Computed values

Experimentally, MoP (P-6m2) has a volume of 14.35 Å³/atom (diffraction). At the BLYP level, MoP (space group P-6m2) shows a mean atomic volume of 15.4 Å3/atom. Experimentally, HfGeO4 (I41/a) has a volume of 10.34 Å³/atom (diffraction). According to MACE-MPA-0 (machine-learned potential), HfGeO4 (space group No. 115) has a mean atomic volume of 10.8 Å3/atom.